Simulation summary

Q: What does revTPSS give for Mo3RuIrPt (Amm2) (at 4 GPa)?
A: The DOS within ~0.4 eV of EF is 0.778 states/eV per atom.

Task: estimate the r²SCAN result for GeS2 (P4_2/nmc).
Answer: orientationally averaged effective hole mass (harmonic average) 1.075 m₀

Q: What does TASK give for Nb2SSeTe2 (P3m1) (in the Mo2SSeTe2 lattice)?
A: The calculated Eg is 0.0 eV.

Task: estimate the LDA result for LaOs2Hg2C (P4/mmm).
Answer: DOS within ~0.2 eV of EF 0.655 states/eV per atom, Voigt–Reuss–Hill shear modulus 87.71 GPa, E_VRH 227.5 GPa, elastic constant C11 384.6 GPa, elastic constant C12 117.9 GPa and elastic constant C13 124.1 GPa

Task: estimate the TASK result for C6H18Cr2N12 (R-3) (at 4 GPa) (remark: doubtful).
Answer: conduction-band effective mass 4.06 m₀

Q: What does r²SCAN give for LiLa2RuO6 (P2_1/c) (+1% strain applied along the [100] axis)?
A: The largest local spin magnetic moment μ_spin is 2.017 Bohr magnetons, the energy difference ΔE with respect to the unstrained lattice is 0.529 meV atom⁻¹ and the longitudinal stress in uniaxial tension (+) or compression (−) is 1.523 GPa.
In experiments on unstrained LiLa2RuO6 (P21/c), the ordered moment is 2.2 μB (powder, for Ru, neutron diffraction).

Q: What does r2SCAN+D3(BJ) give for W2S3Se (Cm) (remark: doubtful)?
A: The conduction-band effective mass is 0.54 m₀.

Q: What does HSE06 give for BaRh3Zn2 (P6/mmm)?
A: The calculated Eg is 0.0 eV.

Task: estimate the r2SCAN+D3(BJ) result for Sn2Pt2S6TeSe (P1).
Answer: orientationally averaged effective hole mass (harmonic average) 0.502 m₀

Q: What does r2SCAN+rVV10 give for TaNbPdTe6 (Cm)?
A: The DOS within ~0.2 eV of EF is 0.273 states/eV per atom.

Task: estimate the v2-sregTM result for SrAg2AuGa4 (I4/mmm).
Answer: DOS within ~0.4 eV of EF 0.409 states/eV per atom

Task: estimate the rev-vdW-DF2 result for tetragonal HgO.
Answer: density ρ 12.28 g/cm^3
Experimentally, HgO (red, orthorhombic, Pnma) has a density of 11.1 g/cm³ (298 K).

Q: What does PBEsol give for Ni7Co (R-3m) (in the Fe7Co lattice)?
A: The DOS within ~0.2 eV of EF is 1.586 states/eV per atom, the spin polarisation in the vicinity of the Fermi level is -71.68 % and the largest local spin magnetic moment μ_spin is 1.928 Bohr magnetons.

Q: What does rMS-RPBEl give for Y3Pd2In3 (P-62m)?
A: The V/N is 24 Å³ per atom.

Q: What does PBEsol give for SrAg2SiTe3Se (P1)?
A: The V/N is 28 Å³ per atom.

Q: What does r²SCAN give for tetragonal Mo2B (I4/mcm) (+0.5% uniaxial strain along [001])?
A: The V/N is 12 Å³ per atom.
In experiments on unstrained Mo2B (I4/mcm), the volume is 12.15 Å³/atom (diffraction).